DFT results

antifluorite Na2Se, [001] axis strained by +2%, remaining dimensions unchanged by DFT-PBE → strain-induced change in total energy 0.905 meV atom⁻¹, applied uniaxial stress (σ > 0 for tension) 0.878 GPa
CuAu-ordered InGaP2 (P-4m2) by PET-OMat-S (machine-learned potential) → elastic tensor component C44 48.27 GPa, Poisson's ratio from the Hill-averaged bulk and shear moduli 0.266, theoretical Vickers hardness (Hv, empirical model) 5.620 GPa, polycrystalline longitudinal sound velocity 5.181 km s⁻¹, polycrystalline transverse sound velocity 2.927 km s⁻¹, Debye temperature from elastic constants 338.1 K
CdZn2O3 (Imm2, no. 44), biaxially strained by +1.5% in the (001) plane by DFT-PBEsol → distance from Zn to its farthest first-shell neighbor 1.984 Å, lattice strain perpendicular to the (001) planes -2.468 %
Sr3MnGaO6 (C2/c, no. 15) by DFT (r2SCAN) → magnetic moment 0.00 μ_B/atom
Ru4Co (R-3m), +2.4% biaxial strain in the (0001) plane, other dimensions held by DFT-PBE → D(E) averaged from about 0.2 eV below to about 0.2 eV above EF 1.365 states/eV per atom, spin polarization near the Fermi level -9.13 %, highest spin magnetic moment among all atomic sites 1.632 μ_B, strain-induced change in total energy 31.02 meV atom⁻¹, average in-plane normal stress (+ tensile, − compressive) 14.48 GPa
Zr5TiN6 (Pmmm) by DFT (r2SCAN) → volume 11.7 A^3/atom
ordered Sn0.4375Si0.5625 (R3m, no. 160), biaxially strained by -1.5% in the (0001) plane by DFT (LDA) → volume 24.4 A^3/atom
HfSnO4 (R-3m, no. 166) by DFT-PBE → enthalpy of formation -2.52 eV per atom
Sc3Fe2O7 (Cm, no. 8) by PBE+U → highest spin magnetic moment among all atomic sites 4.250 μ_B
CdSiN2 (P3m1, no. 156), at 3 gigapascals by PBE+D3(BJ) → volume 11.9 A^3/atom
Ta2Sn (P6_3/mmc, no. 194) by SCAN → enthalpy of formation 0.15 eV per atom
AlB2-type MgB2 (P6/mmm) by DFT (LDA) → volume 9.2 A^3/atom [experimental value: volume 9.68 Å³/atom (diffraction)]
hcp Ru by DFT-PBEsol → D(E) averaged from about 0.2 eV below to about 0.2 eV above EF 0.767 states/eV per atom, mean Fermi speed 6.984 10⁵ m/s
InSc3O6 (Pm, no. 6) by DFT-PBE (remark: doubtful) → mh* (harmonic average over directions) 1.276 m_e
AgCuAl2 (P2/m, no. 10), biaxially strained by +2.4% in the (001) plane by DFT-PBE (remark: without LO-TO splitting) → highest phonon wavenumber at q = 0 (without LO–TO splitting) 335 cm⁻¹
AlCl3 (R-3c, no. 167) by r2SCANh → calculated direct gap Eg,dir 4.591 eV